PBEsol run on InAuS₃ (Cc), +1.5% biaxial strain in the (001) plane, other dimensions held finished: mean distance to the nearest neighbour = 2.399 Å, shortest distance from S to its first shell of neighbours = 2.344 Å, longest distance from S to its first shell of neighbours = 2.654 Å
GLLB-SC run on Cs₂TeSe₂ (Cmc2₁), +0.8% uniaxial strain along [010] finished: mean electron effective mass = 0.51 electron masses
LDA run on ordered TiSi₀.₅Ge₀.₅ (P-6m2), -2% biaxial strain in the (11-20) plane finished: volume = 16.3 Å³ per atom
GLLB-SC run on ordered GeS₀.₂₅Se₀.₇₅ (Pm), +0.5% uniaxial strain along [001] finished: calculated band gap = 1.39 eV [experimental value: GeS0.25Se0.75 (alloy, Pnma): band gap = 1.27 eV (nanostructure, diffuse reflectance)]
PBE run on SnSiGe2 (P-4m2), +1% biaxial strain in the (001) plane finished: volume = 26.0 Å³ per atom
r²SCAN run on Mg2PdZn (P4/mmm), -2% uniaxial strain along [110] (remark: doubtful) finished: mean Fermi velocity = 9.669 10⁵ m/s
PBE+D3(BJ) run on Hg₆Si₂O₇ (C2/m), -0.8% uniaxial strain along [100] finished: mean electron effective mass = 0.68 electron masses
optB88-vdW run on ordered Ta₀.₅Nb₀.₅C (P4/mmm), +2% biaxial strain in the (110) plane finished: density of states within about 0.2 eV of the Fermi level = 0.347 states/eV per atom, mean Fermi velocity = 8.348 10⁵ m/s